(010) TiZrHf$_{2}$N$_{2}$ surface [Amm2, no. 38], d$_{slab}$ = 3.7 Å / r2SCAN+SOC / density of states N(E) averaged over approximately E$_{F}$ ± 0.2 eV 0.884 states/eV per atom
Al$_{2}$Cu$_{4}$HfCa [P$\bar{6}$m2, no. 187], point defect $\mathrm{Ca_{Hf}}$[0], 32 atoms per supercell / GAM / density of states N(E) averaged over approximately E$_{F}$ ± 0.4 eV 0.456 states/eV per atom
WTa$_{2}$ZrC$_{4}$, film with its surfaces parallel to the (11$\bar{2}$0) planes, ≈8 Å thick, Ta → Nb substitution at the outermost Ta sites / HSE06 / work function 3.70 eV
Zn$_{5}$AgSc$_{4}$ [P4/mmm, no. 123] / PBEsol / ΔE$_{f}$ -0.32 eV/atom
Co$_{3}$PtGe$_{4}$ [Pm, no. 6] / PET-OMat-S (machine-learned potential) / G$_{Hill}$ 64.08 GPa / Hill-averaged Young's modulus 168.3 GPa / maximum phonon frequency at Γ (simulation cell) 292.7 cm-1 / Poisson's ratio (Voigt–Reuss–Hill average) 0.313 / longitudinal sound speed in the polycrystalline material 4.931 km/s / polycrystalline transverse sound velocity 2.572 km/s
PtBa$_{4}$P [C2/c, no. 15] / HSE06 / density of states N(E) averaged over approximately E$_{F}$ ± 0.4 eV 0.674 states/eV per atom
Sn$_{2}$YMg [I4/mmm, no. 139] / PBEsol / volume per atom 23.8 Å³ per atom
SrGaTaO5 [C2/c] / MACE-MPA-0+D3(BJ) (machine-learned potential) / G$_{Hill}$ 46.11 GPa / Hill-averaged Young's modulus 121.2 GPa / Poisson's ratio (Voigt–Reuss–Hill average) 0.315 / longitudinal sound speed in the polycrystalline material 5.218 km/s / polycrystalline transverse sound velocity 2.713 km/s / Debye temperature derived from elastic moduli 376.3 K
CoZr$_{2}$ [I4/mcm, no. 140] / PBEsol / single-crystal elastic constant C33 148.3 GPa / single-crystal elastic constant C44 27.73 GPa / Poisson's ratio (Voigt–Reuss–Hill average) 0.398
SnHgCu$_{2}$S$_{4}$ [I$\bar{4}$2m, no. 121], vanadium substitutional on Sn, 1 out of 4 / PBEsol0 / calculated largest E$_{g}$ near the Fermi energy 1.768 eV / calculated HOMO-LUMO energy gap ΔE$_{HL}$ 1.768 eV / net μ$_{spin}$ per cell 0.999 Bohr magnetons / maximum local spin moment 1.187 Bohr magnetons; vs expt.: undoped SnHgCu2S4 (I-42m): band gap = 0.83 eV (powder, UV/Vis/NIR diffuse reflectance)
Mn$_{2}$ScC$_{2}$ [Fddd, no. 70] / r2SCAN+rVV10 / volume per atom 10.5 Å³ per atom
Zr4TiZn [P4/mmm] / SG4 / density of states N(E) averaged over approximately E$_{F}$ ± 0.2 eV 1.318 states/eV per atom
B2 RuAl [Pm-3m] / r2SCAN+SOC / density of states N(E) averaged over approximately E$_{F}$ ± 0.4 eV 0.729 states/eV per atom
(001) FeB-type ZrGe surface, d$_{slab}$ = 8.1 Å / HSEsol (remark: doubtful: it includes the strain energy of another functional's geometry) / surface formation energy 1.62 J/m2
Pb$_{7}$SnCu$_{4}$ [P$\bar{4}$3m, no. 215] / HISS / volume per atom 24.8 Å³ per atom
SnV$_{4}$Ta$_{3}$ [P4/mmm, no. 123], neutral antisite vanadium on the Ta sublattice (site 1 of 3), vs. pure elements, 32 atoms/cell / SevenNet-l3i5 (machine-learned potential) / defect formation energy -0.20 eV